| Compound | Symmetry | System | Theory | Remark | Result | observed |
|---|---|---|---|---|---|---|
| α-quartz SiO2 | P3221 | +2.4% (0001) biaxial strain, out-of-plane dimension fixed | PBEsol+D3(BJ) | doubtful | orientationally averaged effective hole mass (harmonic average) 3.468 mₑ | - |
| Na6S5O | P31m | -1.5% (0001) biaxial strain, out-of-plane dimension fixed | DFT (PBEsol) | doubtful | mean high-frequency relative permittivity 3.765; direction-averaged n(0) 1.940 | - |
| CaSnO2 | P4mm | keeping the PbSnO2 lattice | PBEsol+D3(BJ) | without LO-TO splitting | highest optical phonon frequency at Γ 485 cm⁻¹ | - |
| GeSi3 | Pmn21 | under biaxial strain of +1.5% in the (001) plane | GW (G0W0 from PBE) | doubtful: the step to a band edge, which was taken from another method's bands, may not hold here | calculated band gap 0.73 eV | - |
| BiSbS3 | - | sheet, biaxial in-plane strain ε = -0.8% | DFT (LDA) | - | E(ε) − E(0) 1.221 meV atom⁻¹; avg. in-plane σ_2D (tension > 0) -0.841 N/m | - |
| cubic BaZrO3 | - | - | DFT (r2SCAN) | - | heat of formation -3.60 eV/atom | formation enthalpy = -1779.4 kJ/mol |
| MnFe3 | P4/mmm | +3% (100) biaxial strain, out-of-plane dimension fixed | DFT (PBEsol) | - | magnetic moment per atom 1.86 Bohr magnetons per atom | - |
| SnO2 | P42/nmc | keeping the ZrO2 lattice | GW (G0W0 from PBE) | - | calculated lowest direct band-gap energy E_dir 2.030 eV | unstrained SnO2 (P42/mnm): band gap = 3.6 eV (300 K, optical) |